DFT results

Task: estimate the PBEsol result for C2SiW in R3m, No. 160.
Answer: near-Fermi-level density of states (DOS, window half-width ≈ 0.2 eV) 0.391 states/eV per atom, average vF 3.442 10⁵ m/s, shear modulus (VRH average) 114.8 GPa, VRH Young's modulus 296.0 GPa, elastic stiffness constant C11 429.1 GPa and elastic stiffness constant C12 138.4 GPa

Task: estimate the r²SCAN result for C6Ca in Pm-3m, No. 221.
Answer: average volume per atom 9.0 A^3/atom

Task: estimate the PET-MAD-S 1.6 (machine-learned potential) result for fluorite-type CoSi2 in Fm-3m (+1% uniaxial strain along [110]) (remark: without LO-TO splitting).
Answer: highest phonon wavenumber at q = 0 (without LO–TO splitting) 314 cm^-1

Task: estimate the r²SCAN result for hexagonal-diamond germanium in P63/mmc, No. 194 (at 6 GPa).
Answer: average volume per atom 21.3 A^3/atom
As measured, Ge (Fd-3m) at ambient pressure has a volume of 22.64 Å³/atom (298 K, diffraction).

Task: estimate the PBE result for anti-NiAs-type niobium nitride.
Answer: average volume per atom 10.7 A^3/atom
Measurements on it find a volume of 10.55 Å³/atom (diffraction).

Q: What does PBEsol give for Al2AsSb in P-4m2 (-1% biaxial strain in the (001) plane)?
A: The calculated bandgap is 0.64 eV.

Q: What does PBEsol give for D022 niobium trialuminide in I4/mmm, No. 139?
A: The average volume per atom is 15.7 A^3/atom.

Task: estimate the MACE-MPA-0 (machine-learned potential) result for MAX-phase CGaNb2.
Answer: ΔEf -0.56 eV/atom

Task: estimate the HSE06@PBE result for AlGa3Sb4 in P-4m2, No. 115.
Answer: calculated bandgap 0.95 eV

Task: estimate the PET-OMAD-S (machine-learned potential) result for K4Mg4PSb3 in I4mm, No. 107.
Answer: transverse wave speed cT in a polycrystalline solid 2.213 km s⁻¹ and Debye temperature derived from elastic moduli 235.9 K

Task: estimate the optB88-vdW result for Ga3Zr in I4/mmm, No. 139 (cell parameters taken from TiGa3).
Answer: near-Fermi-level density of states (DOS, window half-width ≈ 0.2 eV) 0.266 states/eV per atom and average vF 7.490 10⁵ m/s

Q: What does PET-OMAD-S (machine-learned potential) give for rocksalt cesium hydride?
A: The shear modulus (VRH average) is 6.62 GPa, the VRH Young's modulus is 16.07 GPa, the elastic stiffness constant C11 is 24.29 GPa, the elastic stiffness constant C12 is 1.84 GPa, the elastic stiffness constant C44 is 4.58 GPa and the νH is 0.213.

Q: What does r²SCAN give for cobalt aluminide (CoAl) in P213, No. 198 (cell parameters taken from PtAl)?
A: The total magnetic moment per atom is 0.55 μB/atom.

Q: What does PBE give for γ-zirconium monohydride (shear strain of +1.5% between the [001] and [100] directions)?
A: The near-Fermi-level density of states (DOS, window half-width ≈ 0.2 eV) is 0.543 states/eV per atom, the average vF is 3.109 10⁵ m/s, the Drude plasma energy ħω_p averaged over directions is 3.969 eV, the ρ0λ averaged over transport directions is 12.97 10⁻¹⁶ Ω m², the energy relative to the unstrained structure is 0.431 meV atom⁻¹ and the τ_shear is 0.717 GPa.

Task: estimate the MACE-MPA-0 (machine-learned potential) result for cubic K3Bi in Fm-3m (at 1.5 GPa).
Answer: average volume per atom 36.5 A^3/atom
Measurements on K3Bi (P63/mmc) at ambient pressure find a volume of 45.17 Å³/atom (diffraction).

Task: estimate the LDA result for TiRuNiSi2 in I-4m2.
Answer: average volume per atom 13.4 A^3/atom

Task: estimate the PBE result for B1 scandium monoselenide (-0.75% uniaxial deformation along [110]).
Answer: average volume per atom 20.5 A^3/atom
Experiment gives unstrained ScSe (Fm-3m) a volume of 20.09 Å³/atom (diffraction).

Q: What does SevenNet-l3i5+D3(BJ) (machine-learned potential) give for sodium azide (NaN3) in R-3m, No. 166?
A: The bulk modulus B is 32 GPa.
Measurements on NaN3 (C2/m) find a bulk modulus of 17.56 GPa (equation of state).

Task: estimate the PBE+D3(BJ) result for ClIK2 in P4/mmm, No. 123.
Answer: hole effective mass (harmonic mean over directions) 1.084 mₑ

Q: What does PBEsol give for GaBAs2 in P-4m2 (-1.2% biaxial strain in the (001) plane)?
A: The transverse wave speed cT in a polycrystalline solid is 3.538 km s⁻¹ and the Debye temperature derived from elastic moduli is 448.9 K.

Q: What does PBEsol on HSE06 bands + spin-orbit coupling give for Sc3AlN4 in I4/mmm?
A: The hole mobility perpendicular to the c axis at 300 K is 224.3 cm2/V·s, the mobility of holes in the c direction at 300 K is 117.1 cm2/V·s, the average hole mobility in the strained plane at 300 K is 224.3 cm2/V·s and the μh,⊥ (⊥ to strained plane, T = 300 K) is 117.1 cm2/V·s.

Task: estimate the GLLB-SC result for wurtzite zinc telluride in P63mc, No. 186 (-1.2% biaxial strain parallel to (0001)).
Answer: calculated minimum vertical band gap 2.139 eV
When ZnTe (P63mc) is measured, the band gap is 2.3 eV (nanostructure, micro-photoluminescence of single nanowires at room temperature).

Task: estimate the HSE06@PBE result for zincblende zinc oxide (uniaxial [110] strain of +2.4%, laterally clamped).
Answer: calculated bandgap 2.38 eV
Measurements on unstrained ZnO (zinc blende, F-43m) find a band gap of 3.27 eV.

Task: estimate the PW91 result for hexagonal diamond silicon in P63/mmc, No. 194 (+2% biaxial strain parallel to (0001)).
Answer: energy relative to the unstrained structure 10.84 meV atom⁻¹ and mean in-plane stress σ∥ (positive = tensile) 3.964 GPa

Q: What does PBE give for rhombohedral antimony (+2% biaxial strain parallel to (0001))?
A: The Drude plasma energy ħω_p averaged over directions is 2.135 eV, the in-plane Drude plasma frequency is 2.218 eV, the intraband plasma energy for polarisation parallel to the c axis is 1.956 eV, the ρ0λ averaged over transport directions is 89.85 10⁻¹⁶ Ω m², the ρ0λ within the basal plane is 87.22 10⁻¹⁶ Ω m² and the (ρλ)_c is 95.61 10⁻¹⁶ Ω m².

Q: What does MACE-MPA-0 (machine-learned potential) give for CNTaTi in P4/mmm, No. 123 (remark: without LO-TO splitting)?
A: The highest phonon wavenumber at q = 0 (without LO–TO splitting) is 476 cm^-1.

Q: What does r²SCAN give for A15 Nb3Sb (-2.4% uniaxial deformation along [001])?
A: The energy relative to the unstrained structure is 9.613 meV atom⁻¹ and the applied uniaxial stress (σ > 0 for tension) is -7.038 GPa.

Q: What does PBE give for ClI3Na4 in Pm-3m, No. 221 (remark: doubtful: the cell and its end members may not have kept one structure)?
A: The mixing enthalpy with respect to Fm-3m NaCl and Fm-3m NaI is 39.60 meV atom⁻¹.

Task: estimate the PET-OMAD-S (machine-learned potential) result for CsCl-type CaPd in Pm-3m.
Answer: shear modulus (VRH average) 18.71 GPa, VRH Young's modulus 50.82 GPa, elastic stiffness constant C11 72.58 GPa, elastic stiffness constant C12 53.20 GPa, elastic stiffness constant C44 29.01 GPa and νH 0.358

Task: estimate the LDA result for Cs2GeH6 in Fm-3m, No. 225.
Answer: calculated minimum vertical band gap 1.863 eV

Q: What does PET-OMAD-S (machine-learned potential) give for calcium nitride hydride (Ca2NH) in R-3m, No. 166?
A: The average volume per atom is 15.6 A^3/atom.
Experimentally, Ca2NH (Fd-3m) has a volume of 16.28 Å³/atom (293 K, diffraction).

Task: estimate the r2SCAN+D3(BJ) result for rock-salt BaS in Fm-3m (+0.5% biaxial strain in the (001) plane).
Answer: average volume per atom 33.2 A^3/atom
Measurements on unstrained BaS (Fm-3m) find a volume of 32.58 Å³/atom (diffraction).